| crystal | symmetry | system | observed | theory | remark | result |
|---|---|---|---|---|---|---|
| GeSi3W4 | C2/m | in the Ti4Si3Ge lattice | - | GGA-PBEsol | doubtful: a control may not isolate what it is meant to, or may not be quite as described | mean density of states in a window of roughly ±0.2 eV centred on E_F 0.721 states/eV per atom |
| BiLu2O6P | R3m | - | - | GGA-PBEsol | - | CBM effective mass 0.96 m0 |
| IrVZr | Imma | - | - | GGA-PBEsol | - | lowest zone-centre optic mode frequency (negative when imaginary) 112.2 cm^-1; e-ph coupling constant 0.430; electronic mean free path at T = 300 K 4.311 nm |
| CoInMoRh5 | Pmmm | - | - | PET-OMat-S (machine-learned potential) | - | E_f -0.17 eV per atom |
| BiSiTe3 | P-31m | - | - | rVV10 | - | elastic stiffness c13 13.71 GPa; elastic stiffness c33 29.19 GPa; elastic stiffness c44 9.56 GPa; Hill-averaged Poisson ratio 0.290 |
| Cu2S3TeV | Cm | +1.5% (001) biaxial strain, out-of-plane dimension fixed | - | LDA | - | mean density of states in a window of roughly ±0.2 eV centred on E_F 0.557 states/eV per atom |
| At2Pb | P63mc | +2.4% uniaxial deformation along [11-20] | - | HSE | - | calculated minimum direct band gap 2.116 eV |
| FeNb3 | Fm-3m | - | - | HISS | doubtful: a missing or small moment may come from starting with too little spin, or none | lowest zone-centre optic mode frequency (negative when imaginary) 200.8 cm^-1 |
| Pb2Se3TeZn2 | R3m | - | - | r²SCAN+rVV10 | - | calculated E_g 0.68 eV |
| BaLaSc2O6 | Fm-3m | - | - | SevenNet-l3i5 (machine-learned potential) | - | Hill shear modulus 59.16 GPa; E_Hill 156.1 GPa; elastic stiffness c11 243.7 GPa; elastic stiffness c12 94.17 GPa; elastic stiffness c44 50.57 GPa; Hill-averaged Poisson ratio 0.319 |
| C4K3N4Na | Fmm2 | - | - | MS2 | doubtful: it includes the strain energy of another functional's geometry | E_f -0.28 eV per atom |
| HfV2C | Cmmm | on the lattice of HfTi2C | - | PBEsol+SOC | - | mean density of states in a window of roughly ±0.2 eV centred on E_F 1.122 states/eV per atom; largest local magnetic moment (spin contribution) 0.110 μ_B; magnitude of the largest atomic orbital magnetic moment 0.005 μ_B |
| Y3IrNi2Al3 | P-62m | - | - | PET-OMat-S (machine-learned potential) | - | bulk modulus 95 GPa |
| H2I4NaRb | I222 | - | - | GGA-PBEsol | - | isotropic aggregate V_S 1.014 km/s; Debye temperature from elastic constants 103.8 K |
| zinc-blende boron phosphide | - | - | refractive index 3.1 (zincblende, visible range) | G0W0+BSE | - | refractive index n at 589 nm with electron-hole interaction 3.215 |
| wurtzite aluminum arsenide | - | - | AlAs (zincblende, F-43m): smallest direct gap 3.14 eV (300 K, transmission) | HSE | - | calculated minimum direct band gap 2.546 eV |
| Ag2La3LiO6 | C2/m | - | - | GGA-PBEsol | without LO-TO splitting | ω_max(Γ) 603 cm^-1 |
| MoN2 | P-6m2 | - | - | r²SCAN | - | cell parameter a 2.906 Å; c-axis length 3.876 Å; mass density 7.262 g/cc; mean nearest-neighbour distance 1.624 Å; average distance from Mo to its 6 nearest neighbors 2.087 Å |
| Fe2PdPt | P4/mmm | - | - | r²SCAN+SOC | - | mean density of states in a window of roughly ±0.4 eV centred on E_F 0.638 states/eV per atom; largest local magnetic moment (spin contribution) 3.232 μ_B; magnitude of the largest atomic orbital magnetic moment 0.092 μ_B |
| Ga4As3Sb | P-4m2 | - | - | PET-OMAD-S (machine-learned potential) | - | V/N 24.1 Å^3/atom |
| β-gallium(III) selenide | - | +1.6% (001) biaxial strain | unstrained Ga2Se3 (Cc): volume 24.56 Å³/atom (diffraction) | optB88-vdW | - | V/N 26.0 Å^3/atom |
| Cs2PuBr3Cl3 | P1 | - | - | TM | doubtful: it includes the strain energy of another functional's geometry | E_f -2.01 eV per atom |
| Al3Hg2Sc6Zn | Cmmm | - | - | PET-OMAD-S (machine-learned potential) | - | Hill shear modulus 35.98 GPa; E_Hill 93.22 GPa; maximum zone-centre vibrational frequency of the computational cell 295.7 cm^-1; alloy formation enthalpy from the P4/mmm parent compounds Sc2ZnAl and Sc2HgAl 4.146 meV/atom; Hill-averaged Poisson ratio 0.295; speed of sound (longitudinal, polycrystalline) 4.614 km/s |
| CuNiPdSn2 | P3m1 | - | - | SevenNet-0 (machine-learned potential) | without LO-TO splitting | ω_max(Γ) 203 cm^-1 |